DFT results

With optB88-vdW, we obtain for beta-hafnium nitride iodide a calculated smallest direct gap of 2.120 eV.
Calculations on a two-dimensional (2D) nanosheet of NbPtS4 (+1.2% biaxial strain in its plane) with PBE (remark: doubtful: the average over energy may be far from the value at the Fermi level itself, and can even change the other way) yield a DOS within ~0.2 eV of EF of 0.595 states/eV per atom.
Calculations on α-quartz germanium dioxide (P3221) (+1% biaxial strain in the (0001) plane) with SevenNet-0 (machine-learned potential) yield a mean atomic volume of 14.5 Å3/atom. When unstrained GeO2 (P3221) is measured, the volume is 13.53 Å³/atom (diffraction).
Calculations on hexagonal barium titanate (P63/mmc) (+2% uniaxial strain along [1-100]) with PBE yield a calculated smallest direct gap of 1.788 eV. When unstrained BaTiO3 (P4mm) is measured, the smallest direct gap is 3.05 eV (298 K, optical absorption).